How well do first-principles methods describe YAlGe (Cmcm)?

Volume: calculated: PBEsol 19.84 Å³/atom; r2SCAN+D3(BJ) 22.15 Å³/atom; LDA 19.2 Å³/atom; PET-OMat-S (machine-learned potential) 20.46 Å³/atom; AM05 21.66 Å³/atom; SevenNet-l3i5 (machine-learned potential) 20.59 Å³/atom; PBE 20.51 Å³/atom; r2SCAN 20.27 Å³/atom; PET-OMAD-S (machine-learned potential) 19.8 Å³/atom; HSE06 22.45 Å³/atom; MACE-MPA-0 (machine-learned potential) 20.39 Å³/atom | lab: 20.31 Å³/atom (diffraction)